First-principles data

Task: estimate the DFT-PBEsol result for the (100) surface plane of As1 Nb1 P1 Ta1 (space group Imm2, no. 44) (6.7 Å slab).
Answer: WF 4.81 eV

Q: What does DFT-PBE give for the (001) surface of Sr2CuO4 (space group I4/mmm) (6.0 Å film)?
A: The WF is 3.64 eV.

Q: What does AM05 give for the (110) surface plane of Co1 Ni1 W2 (space group Pmmm, no. 47) (8.6 Å slab)?
A: The WF is 4.77 eV.

Q: What does DFT (LDA) give for the (110) surface plane of Ag1 Al2 Cu1 (space group Pmmm, no. 47) (4.1 Å slab)?
A: The WF is 4.43 eV.

Task: estimate the DFT-PBE result for a (010) film of Nb1 O4 W1 (t_film ≈ 11 Å, surface ∥ parent {110}_tet, Se replacing the outermost O).
Answer: WF 4.48 eV

Q: What does DFT-PBEsol give for the (001) surface plane of Cu2Sb-type MnAlGe (17.5 Å slab)?
A: The WF is 4.62 eV.

Task: estimate the DFT-PBE result for the (11-20) surface plane of Al1 Ti1 (space group P-6m2, no. 187) (7.2 Å slab).
Answer: WF 3.37 eV

Task: estimate the RPBE result for the (100) surface plane of Al2 Au1 Cu1 (space group P21/m, no. 11) (6.2 Å slab).
Answer: WF 4.08 eV

Task: estimate the DFT-PBE result for a sheet of Ge2 S1 Se2 Te1.
Answer: WF 5.29 eV

Task: estimate the AM05 result for the (111) surface plane of fcc Ni (10.0 Å slab).
Answer: WF 4.89 eV
When the (111) surface of Ni (Fm-3m) is measured, the work function is 5.35 eV (fcc, (111) face).

Task: estimate the DFT-PBE result for the (111) surface plane of fluorite-type TiH2 (12.8 Å slab).
Answer: WF 4.15 eV

Task: estimate the DFT (LDA) result for the (100) surface plane of Re1 Ta1 (space group Cmmm, no. 65) (9.4 Å slab).
Answer: WF 4.29 eV

Task: estimate the DFT-PBE result for the (001) surface of tetragonal WSi2 (space group I4/mmm) (11.7 Å film).
Answer: WF 4.47 eV
Experiment gives WSi2 (I4/mmm) a work function of 4.62 eV.

Q: What does DFT-PBE give for As(O) in a sheet of O1 Sn1 (doped with 25% arsenic) (remark: doubtful)?
A: The WF is 3.69 eV.

Task: estimate the DFT-PBEsol result for the (10-10) surface plane of hexagonal PtPb (3.7 Å slab).
Answer: WF 4.19 eV

Q: What does DFT-PBE give for a sheet of S2 W1?
A: The WF is 5.67 eV.

Task: estimate the rev-vdW-DF2 result for the (11-20) surface plane of N1 Re3 (space group P-6m2, no. 187) (5.6 Å slab).
Answer: WF 4.94 eV

Q: What does DFT-PBEsol give for the (001) surface of TiRuGe (space group P4/nmm) (6.1 Å film)?
A: The WF is 3.78 eV.

Task: estimate the AM05 result for the (010) surface plane of Ni1 Pt1 Si2 (space group Pmc21, no. 26) (5.8 Å slab).
Answer: WF 4.53 eV

Task: estimate the DFT-PBE result for a sheet of Pt1 S1 Te1 (space group P3m1, no. 156) (2L) (remark: doubtful).
Answer: WF 3.97 eV

Q: What does DFT (r2SCAN) give for the (010) surface of CoNiAl5 (space group Cm) (7.0 Å film)?
A: The WF is 4.32 eV.

Q: What does DFT-PBEsol give for the (100) surface plane of Al1 Pd4 Zn1 (space group Pmn21, no. 31) (4.1 Å slab)?
A: The WF is 4.78 eV.

Task: estimate the DFT-PBE result for the (11-20) surface plane of C2 Ta1 Zr1 (space group R-3m, no. 166) (9.6 Å slab).
Answer: WF 3.61 eV

Task: estimate the optB88-vdW result for a sheet of Mo1 Se1 Te1 (space group Pm, no. 6) (2L) (remark: doubtful).
Answer: WF 4.57 eV

Q: What does DFT (r2SCAN) give for the (100) surface plane of Ag1 Al1 Cu1 (space group Imm2, no. 44) (7.6 Å slab)?
A: The WF is 4.16 eV.

Q: What does DFT-PBE give for the (100) surface plane of B2 Mo3 (space group P4/mbm, no. 127) (6.0 Å slab)?
A: The WF is 4.51 eV.

Q: What does DFT-PBEsol give for Va(Te)[0] (next to 3 Ge) in a sheet of Ge1 Sb2 Se1 Te3 (28-atom supercell) (remark: doubtful)?
A: The WF is 3.97 eV.

Task: estimate the WC result for the (11-20) surface plane of rhombohedral Sb (space group R-3m, no. 166) (8.8 Å slab).
Answer: WF 4.40 eV
When Sb (rhombohedral, R-3m) is measured, the work function is 4.6 eV.

Task: estimate the DFT-PBE result for the (100) surface of TaWGe2Si2 (space group C2/m) (4.1 Å film).
Answer: WF 4.40 eV

Task: estimate the DFT-PBE result for the (101) surface plane of Cu1 O1 (space group P42/mmc, no. 131) (7.6 Å slab).
Answer: WF 5.53 eV
In the lab, Cu1 O1 (C2/c) shows a work function of 5.34 eV (photoelectric threshold of semiconductor, surface possibly not fully clean).

Q: What does DFT (LDA) give for a sheet of Janus PtSSe (space group P3m1) (4 layers) (remark: doubtful)?
A: The WF is 5.84 eV.

Task: estimate the DFT-PBE result for the (010) surface plane of Mg2 Pd1 Pt1 (space group C2/m, no. 12) (4.5 Å slab).
Answer: WF 3.88 eV